DFT results

When alumotantite (AlTaO$_{4}$) (under biaxial strain of +0.8% in the (010) plane) is calculated with DFT-HSE06, the theoretical band-gap energy is 4.95 eV.
When tetragonal SrSnO$_{3}$ (under biaxial strain of +3% in the (100) plane) is calculated with DFT-r2SCAN, the theoretical band-gap energy is 2.10 eV. When unstrained SrSnO3 (Pnma) is measured, the band gap is 3.9 eV (powder, 295 K, UV-Vis-NIR reflectance).
When SnSi$_{4}$Ge$_{5}$ (R3m, no. 160) (under biaxial strain of +2% in the (0001) plane) is calculated with GFN1-xTB (tight binding), the theoretical band-gap energy is 0.21 eV.
When an ultrathin sheet of GaTe is calculated with HSE06@PBE, the theoretical band-gap energy is 2.03 eV.
When PbSiN2 (P3m1) (-0.5% biaxial strain in the (0001) plane) is calculated with HSE06@PBE, the theoretical band-gap energy is 1.37 eV.
We ran DFT (LDA) on NaBiO3 (R-3c) and found that its theoretical band-gap energy is 0.47 eV. Experimentally, NaBiO3 (R-3) has an optical gap of 2.6 eV (at an unstated temperature).
When Li4MnCo3O8 (R-3m) (-3% biaxial strain in the (0001) plane) is calculated with DFT-HSE06, the theoretical band-gap energy is 0.00 eV.
We ran rSCAN on TaNbO$_{5}$ (I4mm, no. 107) and found that its theoretical band-gap energy is 1.60 eV.
When RbKAs$_{2}$F$_{12}$ (P-1, no. 2) (under biaxial strain of +1.6% in the (001) plane) is calculated with HSE06@PBE, the theoretical band-gap energy is 7.76 eV.
When rock-salt LaN (Fm-3m) (+3% biaxial strain in the (001) plane) is calculated with AM05, the theoretical band-gap energy is 0.00 eV.
When NiAs-type NiBi is calculated with WC, the theoretical band-gap energy is 0.00 eV. Experiment gives it a band gap of 0 eV (B8_1, a metal, no gap).
When Ruddlesden–Popper Li$_{2}$SrNb$_{2}$O$_{7}$ (Cmcm, no. 63) (under biaxial strain of -0.75% in the (001) plane) is calculated with HSE06@PBE, the theoretical band-gap energy is 3.72 eV.